First-principles data

We ran B1WC on C₃₂H₂₂CuN₈O₄S₄ in #1 (under an applied pressure of 2 GPa) and found that its largest local magnetic moment (spin contribution) is 0.385 Bohr magnetons. When CdCoFe₁₄ in #65 (biaxial ε_∥ = -1.2%, (001) plane) is calculated with PET-OMat-S (machine-learned potential), the volume per atom is 11.9 Å^3/atom. When Hg₂Zn₆S₆TeSe in #44 (biaxial ε_∥ = +1.6%, (001) plane) is calculated with Stillinger-Weber (force field), the volume per atom is 22.9 Å^3/atom. We ran DFT (PBEsol) on Cd₂MgTe₃ in #5 and found that its volume per atom is 30.0 Å^3/atom. We ran DFT (PBEsol) on C₁₀H₈I₂N₂Ni in #15 (remark: doubtful: it includes the strain energy of another functional's geometry) and found that its formation energy per atom is -0.09 eV atom⁻¹. We ran hybrid DFT (HSE06) on BiZnBaSb in #139 and found that its theoretical VBM–CBM gap is 0.00 eV. When TiMgS₃ in #15 is calculated with r2SCAN0, the theoretical direct band gap is 3.229 eV. When Ca₄As₂HBr in #166 is calculated with rMS-RPBEl, the volume per atom is 27.3 Å^3/atom. When Sn₂CdLu in #129 is calculated with DFT (PBEsol) (remark: without LO-TO splitting), the ω_max(Γ) is 151 1/cm. We ran DFT (r2SCAN) on Nb3Si2 in P4/mbm and found that its electronic DOS in a window of about ±0.2 eV centered on the Fermi energy is 0.598 states/eV per atom. We ran DFT (r2SCAN) on SrPbCu4O6 in C2/m (-4.5% uniaxial strain along [100]) and found that its volume per atom is 13.3 Å^3/atom. We ran OFR2 on ZnNi₆Mn in #187 (remark: doubtful: it includes the strain energy of another functional's geometry) and found that its formation energy per atom is -0.10 eV atom⁻¹. We ran HSE06+D3 on Br in #64 and found that its volume per atom is 35.8 Å^3/atom. As measured, it has a volume of 33.99 Å³/atom (250 K, diffraction). When Hf4Fe4Co2Rh2AlIn3 in Fmm2 is calculated with PET-OMat-S (machine-learned potential), the volume per atom is 15.2 Å^3/atom. When FeCaSi₂ in #63 (under an applied pressure of 7.5 GPa) is calculated with DFT (PBEsol), the a-axis length is 3.997 Å, the length of lattice vector b is 16.36 Å, the unit-cell edge length c is 3.793 Å, the volumetric mass density is 4.072 g/cm³, the mean nearest-neighbour (NN) spacing is 2.411 Å and the minimum first-shell distance around Fe is 2.223 Å. We ran hybrid DFT (HSE06) on ZrTlAg₃S₄ in #215 (biaxial ε_∥ = +0.5%, (001) plane) (remark: doubtful) and found that its electron effective mass m* is 0.64 mₑ. We ran SOGGA on HfTi₃C₃ in #63 and found that its electronic DOS in a window of about ±0.4 eV centered on the Fermi energy is 0.389 states/eV per atom. When Sr3CaO4 in Cmmm is calculated with WC, the compression modulus is 100 GPa. We ran DFT (r2SCAN) on IrSr₆O in #162 (uniaxial [0001] strain of +0.8%) and found that its a-axis length is 7.220 Å, its unit-cell edge length c is 7.174 Å, its volumetric mass density is 3.764 g/cm³, its mean nearest-neighbour (NN) spacing is 2.710 Å, its minimum first-shell distance around Ir is 2.873 Å and its distance from Ir to its farthest first-shell neighbor is 2.873 Å. We ran QSGW on LaSH in #187 and found that its theoretical direct band gap is 3.954 eV. We ran hybrid DFT (HSE06) on Mg₂Ir₃Ta in #123 (under an applied pressure of 5 GPa) and found that its volume per atom is 14.9 Å^3/atom. We ran EAM (force field) on CuNiCo in #107 and found that its volume per atom is 11.3 Å^3/atom. We ran DFT (PBEsol) on C₈H₂₄Cl₂AgN₄O₈ in #2 and found that its electronic DOS in a window of about ±0.4 eV centered on the Fermi energy is 0.060 states/eV per atom. We ran r2SCAN+SOC on FePt in #166 and found that its electronic DOS in a window of about ±0.2 eV centered on the Fermi energy is 0.793 states/eV per atom, its largest local magnetic moment (spin contribution) is 3.129 Bohr magnetons and its maximum absolute m_orb over all atomic sites is 0.077 Bohr magnetons. Measurements on FePt (P4/mmm) find an ordered moment of 2.8 μB (for Fe).